First-principles data

At the HSEsol level, SbAs (R3m) shows a ΔEf of -0.01 eV atom⁻¹.
According to B3LYP, delta-Y2S3 (structure from r2SCAN relaxation) has a calculated minimum direct band gap of 2.85 eV. Experiment gives Y2S3 (P21/m) a band gap of 2.58 eV (monoclinic).
At the PET-OMat (a learned potential that was trained on PBE), at its own relaxed structure and not DFT's level, rock-salt LiBr shows a mean atomic volume of 20.9 Å³ per atom. Experiment gives it a volume of 20.81 Å³/atom (diffraction).
According to HSE, BaFeF4 (Cmc21) (lattice parameters and atomic positions from r2SCAN+D3) (remark: on the structure from r²SCAN+D3) has an electronic part of the relative permittivity (εel) of 2.39.
At the LDA level, Pb3Bi2S6 (Cmcm) (remark: from a calculation that gave no moduli) shows an elastic constant C11 of 106 GPa, an elastic constant C12 of 48.9 GPa, an elastic constant C13 of 38.9 GPa, an elastic constant C33 of 102 GPa, an elastic constant C44 of -0.8 GPa and an elastic constant C66 of 43.8 GPa.
According to HSEsol, tetragonal TlS (I4/mcm) has a calculated band gap of 1.16 eV. Measurements on it find a band gap of 0.9 eV.
According to MS2, SrBi2O6 (P-31m) has an a-axis lattice constant of 5.567 angstrom and a c-axis length of 5.383 angstrom. Measurements on it find a = 5.541, c = 5.34 Å (diffraction).
At the HSE06+D3 level, A15 V3Ga shows a spin moment per V atom of 1.62 Bohr magnetons.
At the revPBE level, Zr2SnC MAX phase (P63/mmc) shows a mean atomic volume of 18.4 Å³ per atom.
According to MS2, CoPS3 (C2/m) (remark: in its own antiferromagnetic order) has a net spin moment of 0.00 μB per atom.
At the revPBE level, ZrW2O8 (P213) shows a mean atomic volume of 18.5 Å³ per atom. When ZrW2O8 (P213) is measured, the volume is 17.44 Å³/atom (diffraction).
According to RPBE, chrysoberyl (BeAl2O4) has an electronic part of the relative permittivity (εel) of 3.19.
At the PBE+D3 level, RbSb (P212121) shows an a-axis lattice constant of 7.206 angstrom, a unit cell dimension b of 7.251 angstrom and a c-axis length of 12.750 angstrom. As measured, it has a = 7.315, b = 7.197, c = 12.815 Å (on the paper's own axes).
At the PBE0 level, Tl2Hg3S4 (C2/c) shows an a-axis lattice constant of 12.005 angstrom, a unit cell dimension b of 6.714 angstrom, a c-axis length of 13.626 angstrom and a unit cell parameter beta of 111.29 deg.
At the BEEF-vdW level, orthorhombic SiSe2 shows an a-axis lattice constant of 6.137 angstrom, a unit cell dimension b of 10.909 angstrom and a c-axis length of 5.928 angstrom. As measured, it has a = 5.998, b = 9.669, c = 5.851 Å (diffraction, on the paper's own axes).
At the r2SCANh level, tetragonal ZnF2 shows an elastic constant C33 of 211 GPa, an elastic constant C44 of 39.2 GPa and an elastic constant C66 of 88.1 GPa. In experiments on ZnF2 (P42/mnm), the C33 is 192.2 GPa, the C44 is 39.5 GPa and the C66 is 80.7 GPa.
At the rVV10 level, hexagonal MnPtGa shows a mean atomic volume of 15.4 Å³ per atom. Experiment gives MnPtGa (P63/mmc) a volume of 15.08 Å³/atom (diffraction).
At the GGA-PBE level, L21 Co2TiAl shows a spin moment per Co atom of 0.62 Bohr magnetons. Experiment gives it an ordered moment of 0.35 μB (for Co).
At the r2SCAN+D3 level, Ti2Ga (P63/mmc) shows a net spin moment of 0.24 μB per atom.
According to B3LYP, K2CuGa3Se6 (C2/c) (on the r2SCAN+rVV10 structure) has a calculated minimum direct band gap of 2.66 eV.
According to r²SCAN, chalcopyrite ZnSiAs2 (I-42d) (on the r2SCAN+rVV10 structure) (remark: of the electrons alone, at long wavelengths) has a refractive index of 3.31 and a refractive index anisotropy (Δn) of 0.0325. Measurements on it find a refractive index of 3.19 (chalcopyrite, at 10600 nm).
At the revTPSS level, Tl2BiP2S7 (C2/c) shows a mean atomic volume of 26.3 Å³ per atom. Experiment gives it a volume of 25.30 Å³/atom (175 K, diffraction).
According to r2SCANh, RbPb2Cl5 (P21/c) has a calculated band gap of 4.69 eV. In the lab, RbPb2Cl5 (P21/c) shows a band gap of 4.83 eV (monoclinic).
According to r2SCAN-L, demicheleite-(Cl) (BiSCl) (Pnma) has a mean atomic volume of 27.0 Å³ per atom. In experiments on it, the volume is 25.79 Å³/atom (diffraction).